Computed values

[LAK] TiTa2Co9 in P4/mmm, no. 123, at 5 GPa: volume = 11.8 Å³/atom
[DFT (PBEsol)] Cs2Sn2Cl3Br3 in Pmm2, no. 25: hole mass (harmonic mean over directions) = 0.046 m_e
[PET-OMAD-S (machine-learned potential)] Pt5Pd3Si8 in Pm, no. 6, under uniaxial strain of +2% in the [001] direction: energy relative to the unstrained cell = 2.702 meV/atom, uniaxial stress, positive in tension = 2.978 GPa
[DFT (PBEsol)] BaSnS2 in R-3m, no. 166: lowest optical phonon at the zone centre (negative if imaginary) = 40.47 cm⁻¹
[DFT (PBEsol)] CdZn3O4 in Pm, no. 6, under uniaxial strain of -1% in the [010] direction: volume = 12.8 Å³/atom
[DFT (r2SCAN)] Tl3SbS3 in R3m: static permittivity = 20.6
[DFT (PBEsol)] Pd2InGe in Pmn21, no. 31: volume = 17.2 Å³/atom
[PET-OMAD-S+D3(BJ) (machine-learned potential)] alpha-Bi2SeO5: volume = 15.3 Å³/atom; vs measured: volume = 15.91 Å³/atom (293 K, diffraction)
[DFT (PBE)] ZrSiC2 in P63mc, no. 186: lowest optical phonon at the zone centre (negative if imaginary) = 46.81 cm⁻¹
[DFT (LDA)] WMoS2Se2 in P3m1, no. 156, -2% (0001) biaxial strain: calculated band gap = 0.35 eV; vs measured: WMoS2Se2 (alloy, P63/mmc): optical gap = 1.74 eV (nanostructure, UV-Vis absorbance)
[SCAN] D03 Fe3Al: density of states within about 0.2 eV of the Fermi level = 0.994 states/eV per atom, mean Fermi velocity = 2.869 10⁵ m/s, spin polarisation near the Fermi level = -64.39 %, largest spin moment on one atom = 2.537 μB; vs measured: ordered moment = 2.14 μB (ordered bcc, for Fe, Fe site with eight Fe neighbours)
[DFT (PBE)] HfTi3VN5 in Cm, no. 8: density of states within about 0.2 eV of the Fermi level = 0.425 states/eV per atom